| Compound | Symmetry | Functional | Remark | Volume [Å3/atom] | measured |
|---|---|---|---|---|---|
| caesium metavanadate | #57 | DFT (LDA) | - | 17.6 | volume = 19.11 Å³/atom (diffraction) |
| α-germanium monotelluride | #160 | rVV10 | - | 29.4 | GeTe (Fm-3m): volume = 27.16 Å³/atom (diffraction) |
| lithium trihydrogen selenite | #7 | HSEsol | - | 10.5 | volume = 10.77 Å³/atom (diffraction) |
| dirhenium heptoxide | #19 | HSE06+D3 | D3 may have made this false | 14.3 | volume = 14.38 Å³/atom (diffraction) |